PBEsol predicts that alpha-CuGaO₂ (+0.8% [0001] uniaxial strain) (remark: without LO-TO splitting) has a top optical phonon of 693 cm-1. Experimentally, unstrained CuGaO2 (rhombohedral delafossite, R-3m) has a highest zone-centre phonon of 729 cm⁻¹ (Raman spectroscopy).